Calculations on Mn3NiN (P4/mmm) (+1% uniaxial strain along [110]) with rev-vdW-DF2 yield a magnetic moment of 0.9 μ_B/atom.

Calculations on NaCrSe2 (R-3m) (+1% biaxial strain in the (0001) plane) with PW91 yield a magnetic moment of 0.8 μ_B/atom. Experimentally, unstrained NaCrSe2 (R-3m) has a saturation moment per atom of 0.75 μB (single crystal, in a saturating field, 2 K, SQUID magnetometry).

With LDA (VWN), we obtain for FePdPt2 (Pmmm) a magnetic moment of 0.0 μ_B/atom.

Calculations on LiNiTiO4 (C2/c) with PBE+U yield a magnetic moment of 0.1 μ_B/atom.